Q: What does PBE+D3(BJ) give for trigonal ordered In0.25Ga0.75Se0.5S0.5 (P3m1, #156) (-2.25% biaxial strain parallel to (0001))?
A: The V/N is 23.5 Å³/atom.

Q: What does GGA-PBEsol give for monoclinic ordered Hf0.5Ti0.5O2 (C2/m, #12)?
A: The V/N is 12.5 Å³/atom.

Task: estimate the GGA-PBEsol result for monoclinic Rb4AgFeF8 (C2/m, #12) (remark: not the ground state).
Answer: V/N 18.3 Å³/atom

Q: What does GGA-PBEsol give for monoclinic InGaO3 (Cm, #8) (uniaxial [010] strain of -1.5%)?
A: The V/N is 11.9 Å³/atom.
When unstrained InGaO3 (P63/mmc) is measured, the volume is 11.42 Å³/atom (diffraction).

Q: What does GGA-PBEsol give for orthorhombic MoVP2 (Imm2, #44)?
A: The V/N is 13.6 Å³/atom.

Task: estimate the GGA-PBEsol result for cubic Nb4C3N (Pm-3m, #221).
Answer: V/N 10.9 Å³/atom

Q: What does PET-OMat-S (machine-learned potential) give for hexagonal VN (vanadium mononitride) (P6_3/mmc, #194) (NiAs-type input structure)?
A: The V/N is 8.7 Å³/atom.
In the lab, VN (Fm-3m) shows a volume of 8.82 Å³/atom (293 K, diffraction).

Task: estimate the GGA-PBEsol result for cubic TiFe (Pm-3m, #221).
Answer: V/N 12.4 Å³/atom
In the lab, it shows a volume of 13.18 Å³/atom (diffraction).

Q: What does GGA-PBEsol give for hexagonal TiNbN2 (P-6m2, #187)?
A: The V/N is 10.1 Å³/atom.

Q: What does GGA-PBEsol give for WTiO4 (Pnc2) (-0.8% uniaxial strain along [100])?
A: The V/N is 10.7 Å³/atom.

Task: estimate the MACE-MPA-0 (machine-learned potential) result for Ga2PAs (Cm) (-2% biaxial strain in the (100) plane).
Answer: V/N 21.6 Å³/atom

Q: What does GGA-PBEsol give for Hf2TaC3 (C2/m)?
A: The V/N is 11.8 Å³/atom.

Q: What does MEAM (force field) give for tetragonal CuPt (P4/mmm, #123)?
A: The V/N is 13.5 Å³/atom.

Task: estimate the MACE-MPA-0 (machine-learned potential) result for tetragonal Fe2CoNi (P4/mmm, #123) (+1% biaxial strain parallel to (001)).
Answer: V/N 11.8 Å³/atom

Task: estimate the GGA-PBEsol result for Li2SbNbO6 (P4/mmm).
Answer: V/N 12.0 Å³/atom

Q: What does r2SCAN+D3(BJ) give for CuBr2 (C2/m) (+0.8% biaxial strain in the (001) plane)?
A: The V/N is 24.8 Å³/atom.
In experiments on unstrained CuBr2 (C2/m), the volume is 25.58 Å³/atom (293 K, diffraction).

Q: What does GGA-PBEsol give for monoclinic ordered Hf0.25Zr0.75O2 (C2/m, #12)?
A: The V/N is 12.6 Å³/atom.

Task: estimate the SevenNet-l3i5 (machine-learned potential) result for orthorhombic Zr3SiO8 (Amm2, #38).
Answer: V/N 11.4 Å³/atom

Q: What does GGA-PBEsol give for orthorhombic PdPtNi6 (Pmm2, #25)?
A: The V/N is 11.6 Å³/atom.

Task: estimate the PBE+U result for hexagonal Li3Gd2Os (P6_3/mmc, #194).
Answer: V/N 19.9 Å³/atom

Q: What does GGA-PBE give for monoclinic ordered Sn0.25Si0.75O2 (C2, #5)?
A: The V/N is 16.4 Å³/atom.

Task: estimate the GGA-PBE result for hexagonal TiZn2 (P6_3/mmc, #194) (uniaxial [11-20] strain of -1%).
Answer: V/N 15.1 Å³/atom
Experiment gives unstrained TiZn2 (P63/mmc) a volume of 15.19 Å³/atom (diffraction).

Task: estimate the r2SCAN meta-GGA result for hexagonal MnMoN2 (P-6m2, #187) (at 3 GPa).
Answer: V/N 10.1 Å³/atom

Task: estimate the r2SCAN meta-GGA result for rhombohedral BaMo6S8 (R-3, #148) (-0.5% biaxial strain parallel to (0001)).
Answer: V/N 19.8 Å³/atom
Measurements on unstrained BaMo6S8 (R-3) find a volume of 19.54 Å³/atom (177 K, diffraction).

Task: estimate the GGA-PBE result for monoclinic Ni3Fe (C2/m, #12) (+0.5% biaxial strain parallel to (001)).
Answer: V/N 11.2 Å³/atom
As measured, unstrained Ni3Fe (Pm-3m) has a volume of 11.14 Å³/atom (diffraction).

Task: estimate the LAK result for trigonal Nb2C (niobium subcarbide) (P-3m1, #164) (at 6 GPa).
Answer: V/N 14.1 Å³/atom

Q: What does GGA-PBE give for monoclinic Ga7P4Sb3 (Cm, #8)?
A: The V/N is 24.4 Å³/atom.

Q: What does PET-MAD-S 1.6 (machine-learned potential) give for orthorhombic NbSn2 (Fddd, #70) (uniaxial [001] strain of +2.4%)?
A: The V/N is 22.7 Å³/atom.
In experiments on unstrained NbSn2 (Fddd), the volume is 22.12 Å³/atom (diffraction).

Q: What does r2SCAN meta-GGA give for rhombohedral ordered InP0.5As0.5 (R3m, #160)?
A: The V/N is 27.0 Å³/atom.

Q: What does MS2 give for zinc-blende Si0.5Ge0.5?
A: The V/N is 21.4 Å³/atom.

Q: What does r2SCAN meta-GGA give for rhombohedral TaMo3N4 (R-3m, #166) (at 6 GPa)?
A: The V/N is 10.1 Å³/atom.

Q: What does r2SCAN meta-GGA give for orthorhombic W3Re (Immm, #71) (uniaxial [010] strain of -1.6%)?
A: The V/N is 15.6 Å³/atom.